Li3MgH5 (P4/mbm) by r2SCAN → calculated smallest valence-to-conduction band separation at the same k-point 3.61 eV
GeMg₂S₄ (Fd-3m) by HSE06 → calculated smallest valence-to-conduction band separation at the same k-point 1.25 eV
Li₆O₁₁Sr₃Ta₂ (Pmma) by r2SCAN → calculated smallest valence-to-conduction band separation at the same k-point 4.85 eV
Cl₆LiRb₂Y (I4/m) by HSE06 → calculated smallest valence-to-conduction band separation at the same k-point 6.46 eV
P₂PbS₆Sn (P2₁) by HSE06+D3 → calculated smallest valence-to-conduction band separation at the same k-point 2.51 eV, calculated density 4.40 g/cc, decomposition energy (negative if stable) 1 meV/atom
GeNa₂O₄Zn (Pc) by HSE06 → calculated smallest valence-to-conduction band separation at the same k-point 4.62 eV
Mo₂S₆W (Cmcm) by HSE06 → calculated smallest valence-to-conduction band separation at the same k-point 1.43 eV
LaZn3P3 (P63/mmc) by HSE06 → calculated smallest valence-to-conduction band separation at the same k-point 1.75 eV
CaFLaS₂ (P4/nmm) by HSE06 → calculated smallest valence-to-conduction band separation at the same k-point 2.21 eV
ZnTe (F-43m) by HSE06 → calculated smallest valence-to-conduction band separation at the same k-point 2.15 eV, calculated density 5.51 g/cc, decomposition energy (negative if stable) -417 meV/atom; vs experimental value: band gap 2.25 eV (zinc blende), density 5.636 g/cm³ (300 K)
Ga₂In₂S₁₆Sn₅ (P-3m1) by HSE06+D3 → calculated smallest valence-to-conduction band separation at the same k-point 0.87 eV, calculated density 4.52 g/cc, decomposition energy (negative if stable) 19 meV/atom
Ca₂P₂Se₆ (R-3) by r2SCAN → calculated smallest valence-to-conduction band separation at the same k-point 2.71 eV
rhombohedral yttrium oxychloride by HSE06 → calculated smallest valence-to-conduction band separation at the same k-point 6.29 eV
lithium bismuthate (LiBiO₃) (C2/m) by HSE06 → calculated smallest valence-to-conduction band separation at the same k-point 2.56 eV; vs experimental value: LiBiO3 (Pccn): band gap 1.63 eV
AtOY (R-3m) by HSE06+D3 → calculated smallest valence-to-conduction band separation at the same k-point 2.36 eV, calculated density 7.49 g/cc, decomposition energy (negative if stable) 103 meV/atom
alpha-germanium selenide by HSE06 → calculated smallest valence-to-conduction band separation at the same k-point 1.38 eV; vs experimental value: smallest direct gap 1.15 eV (single crystal, room-temperature absorption)
RbPb2Cl5 (I4/mcm) by HSE06 → calculated smallest valence-to-conduction band separation at the same k-point 4.85 eV; vs experimental value: RbPb2Cl5 (monoclinic, P21/c): band gap 4.83 eV
Ba₄I₅Sb (Immm) by HSE06 → calculated smallest valence-to-conduction band separation at the same k-point 1.96 eV
Al₂Li₂O₁₀Si₃ (P-1) by HSE06 → calculated smallest valence-to-conduction band separation at the same k-point 7.29 eV
La₂S₄TeTi (Pnma) by HSE06 → calculated smallest valence-to-conduction band separation at the same k-point 1.92 eV
I₆LuRb₃ (P2₁/c) by HSE06 → calculated smallest valence-to-conduction band separation at the same k-point 4.84 eV
AlF₆La (R-3) by HSE06 → calculated smallest valence-to-conduction band separation at the same k-point 9.17 eV
AsBaCs (P4/nmm) by HSE06 → calculated smallest valence-to-conduction band separation at the same k-point 1.52 eV
In₂K₂O₃Rb₂ (P-1) by HSE06 → calculated smallest valence-to-conduction band separation at the same k-point 1.34 eV